Simulation summary

MACE-MPA-0 (machine-learned potential) predicts that CoFe2Mn (space group Pmmm) has a formation energy of 0.02 eV/atom.

PET-OMAD-S (machine-learned potential) gives TaSiC2 (space group P63mc) a formation energy of 0.07 eV/atom.

PET-OMat-S (machine-learned potential) gives AlB7N8 (space group Imm2) (remark: doubtful: it includes the strain energy of another functional's geometry) a formation energy of -1.02 eV/atom.

PBE gives ordered Ba0.5Sr0.5ZrO3 (space group Amm2) (remark: doubtful: it includes the strain energy of another functional's geometry) a formation energy of -3.27 eV/atom.

PBE+U predicts that Mg7Mn5O12 (space group P3m1) has a formation energy of -2.59 eV/atom.

MACE-MPA-0 (machine-learned potential) gives ordered Hf0.5Ti0.5NbN2 (space group Pmm2) a formation energy of -1.41 eV/atom.

In the lab, NiSi (Pnma) shows a formation enthalpy of -85.3 kJ/mol (298 K). SCAN gives nickel monosilicide (NiSi) (space group P4/mmm) (remark: doubtful: it includes the strain energy of another functional's geometry) a formation energy of -0.29 eV/atom.

SevenNet-0 (machine-learned potential) predicts that SnCSi2O8 (space group C2) has a formation energy of -1.95 eV/atom.

PBEsol predicts that HfSi2C3 (space group Cmc2_1) has a formation energy of -0.20 eV/atom.

PBE+D3(BJ) gives ordered In0.25Ga0.5Al0.25Sb (space group Cm) (remark: doubtful: it includes the strain energy of another functional's geometry) a formation energy of -0.07 eV/atom.

SevenNet-l3i5 (machine-learned potential) predicts that BC2O (space group Pmm2) has a formation energy of -0.29 eV/atom.

PBEsol gives BaCa3Al2Nb2O12 (space group I4mm) a formation energy of -3.00 eV/atom.

In experiments on ZnTiO3 (R-3), the formation enthalpy is -309.1 kcal/mol (298 K). MACE-MPA-0+D3(BJ) (machine-learned potential) predicts that zinc metatitanate (ZnTiO3) (space group C2/m) has a formation energy of -2.43 eV/atom.

Experiment gives Ta2N (P-31m) a formation enthalpy of -270.7 kJ/mol (298.15 K, combustion bomb calorimetry). PBE predicts that ditantalum nitride (Ta2N) (space group P-31m) (remark: doubtful: it includes the strain energy of another functional's geometry) has a formation energy of -0.90 eV/atom.

LDA predicts that InYP2 (space group P4/mmm) has a formation energy of -0.79 eV/atom.

PBEsol gives ZrGe2WO8 (space group Cmm2) a formation energy of -2.16 eV/atom.

PET-MAD-S 1.6 (machine-learned potential) predicts that ordered Cd0.25Zn0.75S0.5Te0.5 (space group Amm2) (Imm2 atomic arrangement) has a formation energy of -0.71 eV/atom.

LAK gives SrPbHf2O6 (space group Pmm2) a formation energy of -3.35 eV/atom.

PW91 predicts that MoReSe4 (space group P-6m2) (remark: doubtful: it includes the strain energy of another functional's geometry) has a formation energy of -0.33 eV/atom.

LAK predicts that Cd2PbTe3 (space group P3m1) has a formation energy of -0.51 eV/atom.

r²SCAN predicts that ReNbS4 (space group P-6m2) (remark: doubtful: it includes the strain energy of another functional's geometry) has a formation energy of -0.77 eV/atom.

BLYP predicts that ordered Sc0.5In0.5N (space group R-3m) (remark: doubtful: it includes the strain energy of another functional's geometry) has a formation energy of -0.70 eV/atom.

PBE predicts that AlNb6SiC4 (space group P-6m2) has a formation energy of -0.61 eV/atom.

WC gives Zn3S2Se (space group P3m1) (P3m1 ordering, 17% unlike pairs) a formation energy of -0.73 eV/atom.

PBEsol+D3(BJ) predicts that Sn5CdO6 (space group P4mm) (remark: doubtful: it includes the strain energy of another functional's geometry) has a formation energy of -1.26 eV/atom.

PET-OMAD-S (machine-learned potential) gives ordered NbAs0.5P0.5 (space group Cm) a formation energy of -0.92 eV/atom.

PBE predicts that ordered Sn0.2Ge0.8S0.2Te0.8 (space group R3m) (remark: doubtful: it includes the strain energy of another functional's geometry) has a formation energy of -0.19 eV/atom.

r²SCAN predicts that Hf2BiNaO6 (space group Fm-3m) has a formation energy of -2.78 eV/atom.

PBE gives AlCrTiC (space group P-6m2) (P3m1 ordering, 0% unlike pairs) (remark: doubtful: it includes the strain energy of another functional's geometry) a formation energy of -0.44 eV/atom.

LDA predicts that ReWS4 (space group P-6m2) has a formation energy of -0.74 eV/atom.

PBE gives AlCuCoTi (space group P4mm) a formation energy of -0.35 eV/atom.

PBEsol predicts that Li2GeWTe6 (space group R3) has a formation energy of -0.17 eV/atom.